{"compound": "cubic Al₃BN₄", "space_group": "P4̄3m, no. 215", "method": "GGA-PBEsol", "mean atomic volume [Å³/atom]": 9.2}
{"compound": "rhombohedral Ba₂SrLu₄O₉", "space_group": "R3, no. 146", "method": "MACE-MPA-0 (machine-learned potential)", "Debye temperature from elastic constants [K]": 354.1}
{"compound": "thortveitite-type Sc₂Si₂O₇", "system": "-1.5% equibiaxial strain in (100)", "method": "GGA-PBEsol", "mean atomic volume [Å³/atom]": 11.3, "experimental value": "unstrained Sc2Si2O7 (C2/m): volume 11.47 Å³/atom (diffraction)"}
{"compound": "ZnAl2SnO6", "space_group": "R3", "method": "GW (G0W0@HSE06)", "theoretical smallest valence-to-conduction band gap at the same k-point [eV]": 5.552}
{"compound": "monoclinic Nb₂O₅", "space_group": "C2/m, no. 12", "system": "+1.6% strain along the [100] axis, no transverse cell relaxation", "method": "r²SCAN", "E_strain [meV atom⁻¹]": 2.173, "tension-positive uniaxial stress [GPa]": 2.478}
{"compound": "orthorhombic HfSi₃CGe₃", "space_group": "Pmm2, no. 25", "method": "r²SCAN", "density ρ [g/cm^3]": 5.236, "mean nearest-neighbour distance [Å]": 2.182, "unit cell dimension a [Å]": 3.875, "unit-cell edge length b [Å]": 7.306, "cell length c [Å]": 5.518, "avg. NN distance at the Hf site (4 neighbors) [Å]": 2.421}
{"compound": "spinel ZnGa₂O₄", "space_group": "Fd3̄m, no. 227", "system": "uniaxial strain ε = +3% along [110]", "method": "GGA-PBEsol", "E_strain [meV atom⁻¹]": 6.221, "tension-positive uniaxial stress [GPa]": 6.367}
{"compound": "Heusler LuPd₂Sn", "method": "GGA-PBEsol", "near-Fermi-level density of states (DOS, window half-width ≈ 0.2 eV) [states/eV per atom]": 0.437, "average vF [10⁵ m/s]": 5.726, "direction-averaged Drude plasma frequency [eV]": 4.740, "product of resistivity and electron mean free path, averaged over directions [10⁻¹⁶ Ω m²]": 13.84}